Crystal & Space group & Case & Theory & Remark & Result & experiment \\
\hline
ScYAlN$_3$ & P3m1 & - & PET-OMAD-S (machine-learned potential) & - & G$_H$ 40.06 GPa; isotropic Young's modulus in the Voigt–Reuss–Hill (VRH) scheme 109.5 GPa; C$_{11}$ 207.4 GPa; C$_{12}$ 98.83 GPa; C$_{13}$ 90.27 GPa; C$_{33}$ 271.2 GPa & - \\
SnS2 & - & sheet, +4.5% biaxial strain in its plane & LDA & - & E$_{vac}$ − E$_{VBM}$ 7.14 eV & - \\
WVC$_2$ & Pmm2 & (001) in-plane biaxial strain of +2% & MACE-MPA-0 (machine-learned potential) & - & strain-induced change in total energy 17.93 meV atom⁻¹; mean biaxial stress (tension positive) 14.26 GPa & - \\
PbCdS$_2$ & P4/mmm & in the SnCdS$_2$ lattice & PBEsol & - & C$_{33}$ 181.7 GPa; C$_{44}$ 20.37 GPa; Poisson's ratio ν$_H$ in the Hill approximation 0.324; polycrystalline longitudinal elastic wave velocity v$_l$ 4.194 km s⁻¹; speed of sound (shear waves, polycrystal) 2.141 km s⁻¹; Debye characteristic temperature from elastic data 256.5 K & - \\
Ni2InSb & Pmm2 & at 4 GPa & PBEsol & - & lattice parameter c 5.176 Å; density 9.336 g cm⁻³; average nearest-neighbor distance 2.478 Å; average of the 6 shortest interatomic distances from the Sb site 2.598 Å & - \\
TiWO$_5$ & Amm2 & +4.5% strain along [001], no Poisson relaxation & PBE & - & average nearest-neighbor distance 1.893 Å; shortest O–X distance (X in the first shell) 1.803 Å; distance from O to its farthest first-shell neighbor 2.122 Å & - \\
MgZn$_2$O$_3$ & P3m1 & - & PBEsol & without LO-TO splitting & highest optical phonon frequency at Γ 582 cm^-1 & - \\
orthorhombic MgSiN$_2$ & Pna2$_1$ & (010)-plane biaxial strain: +2.4%, cell clamped out of plane & PBE+D3(BJ) & - & strain-induced change in total energy 14.12 meV atom⁻¹; mean biaxial stress (tension positive) 8.856 GPa & - \\
ordered Al$_{0.75}$Ga$_{0.25}$N & Pm$\bar{3}$m & under 16 GPa & revPBE & - & cell volume per atom 8.4 Å3/atom & - \\
Hf3NbN4 & Pm-3m & - & PBE & - & D(E) averaged from about 0.2 eV below to about 0.2 eV above E$_F$ 0.399 states/eV per atom & - \\
Y$_2$InGaSe$_6$ & P$\bar{3}$m1 & - & PET-MAD-S 1.6 (machine-learned potential) & - & cell volume per atom 28.9 Å3/atom & - \\
ordered Sc$_{0.25}$Al$_{0.75}$N & Pm$\bar{3}$m & under 8 GPa & r²SCAN & without LO-TO splitting & highest optical phonon frequency at Γ 755 cm^-1 & - \\
GeZr$_2$TiO$_8$ & C2/m & - & PBEsol & - & calculated direct band gap 1.483 eV & - \\
AlInGa2O6 & P-3m1 & - & PBE & doubtful: it includes the strain energy of another functional's geometry & formation energy per atom -1.89 eV/atom & - \\
wurtzite AlN & P63mc & - & WC & - & cell volume per atom 10.6 Å3/atom & volume = 10.43 Å³/atom (diffraction) \\
MgZr$_2$O$_5$ & Cmcm & - & SevenNet-0+D3(BJ) (machine-learned potential) & - & formation energy per atom -3.22 eV/atom & - \\
anatase HfO$_2$ & - & - & WC & - & formation energy per atom -3.52 eV/atom & HfO2 (monoclinic, P21/c): formation enthalpy = -1144.7 kJ/mol (298 K) \\
rocksalt BN & - & - & PBEsol & - & cell volume per atom 5.3 Å3/atom & BN (F-43m): volume = 5.91 Å³/atom (diffraction) \\
MgCdSiGeO6 & R3 & +1.5% biaxial strain in the (0001) plane & revPBE & doubtful: it includes the strain energy of another functional's geometry & strain-induced change in total energy 1.113 meV atom⁻¹ & - \\
ScVSi$_2$ & Pmn2$_1$ & (001) in-plane biaxial strain of -1% & PBE & - & cell volume per atom 15.2 Å3/atom & - \\
BaCdF4 & P4/mmm & - & PET-MAD-S 1.6 (machine-learned potential) & - & formation energy per atom -3.29 eV/atom & - \\
Cd2GaTaP4 & Pmm2 & on the lattice of Cd2GaTaAs4 & PBEsol & without LO-TO splitting & highest optical phonon frequency at Γ 364 cm^-1 & - \\
Pt3Cd3Al2 & Pmm2 & - & PBE & - & density 11.04 g cm⁻³; average nearest-neighbor distance 2.586 Å; a 4.069 Å; unit-cell parameter b 7.688 Å; lattice parameter c 4.694 Å; average of the 4 shortest interatomic distances from the Al site 2.510 Å & - \\
ZrTi$_2$VSi$_8$ & Pmm2 & - & PBEsol & - & D(E) averaged from about 0.4 eV below to about 0.4 eV above E$_F$ 0.416 states/eV per atom & - \\
CrHfCN & P4/mmm & - & MACE-MPA-0 (machine-learned potential) & - & C$_{44}$ 123.1 GPa & - \\
ordered Hf$_{0.75}$Zr$_{0.25}$C & R$\bar{3}$m & uniaxially strained by -2.25% along [0001] & PET-OMat-S (machine-learned potential) & - & cell volume per atom 12.5 Å3/atom & - \\
Sr$_2$SnZrO$_6$ & Amm2 & under 8 GPa & vdW-DF-C09 & - & calculated E$_{gap}$ 2.65 eV & - \\
CaCuGeSe$_3$ & P$\bar{6}$ & - & PET-OMat-S (machine-learned potential) & - & C$_{11}$ 89.46 GPa; C$_{12}$ 53.23 GPa; C$_{13}$ 17.61 GPa; C$_{33}$ 97.52 GPa; C$_{44}$ -5.03 GPa & - \\
NaBaZrBiO$_6$ & F$\bar{4}$3m & - & PBEsol & - & a 8.311 Å; density 6.439 g cm⁻³; average nearest-neighbor distance 2.244 Å; shortest O–X distance (X in the first shell) 2.067 Å; distance from O to its farthest first-shell neighbor 2.088 Å & - \\
ZrRu6Si6 & P6/mmm & - & BLYP & doubtful & magnetic moment 0.00 Bohr magnetons per atom & - \\
TaSi$_3$C$_2$Ge$_2$ & Pm & uniaxially strained by +1.6% along [100] & PBE & - & a 5.212 Å; unit-cell parameter b 2.979 Å; lattice parameter c 7.602 Å; density 6.114 g cm⁻³; average nearest-neighbor distance 2.059 Å; shortest C–X distance (X in the first shell) 1.825 Å & - \\
PbSrZr$_2$O$_6$ & Amm2 & - & PBE & - & cell volume per atom 14.8 Å3/atom & - \\